Benchmark for Ag2WO4 (Pnn2)

Band gap
- calculated, LC-ωPBE, on the r2SCAN structure: 8.29 eV
- calculated, revPBE: 1.83 eV
- calculated, RPBE: 1.84 eV
- calculated, DFT (PBEsol): 1.14 eV
- calculated, r2SCAN+D3: 1.66 eV
- calculated, DFT (LDA): 0.99 eV
- calculated, hybrid DFT (HSE06): 3.33 eV
- calculated, optB88-vdW: 1.35 eV
- calculated, MS2: 1.75 eV
- calculated, BLYP: 1.85 eV
- calculated, HSE06 with spin-orbit coupling, on the HSE06 structure: 3.32 eV
- calculated, DFT (r2SCAN): 1.95 eV
- calculated, DFT (PBE): 1.68 eV
- calculated, PBE0: 4.08 eV
- experiment: 3.22 eV (optical gap, at an unstated temperature, on a commercial sample)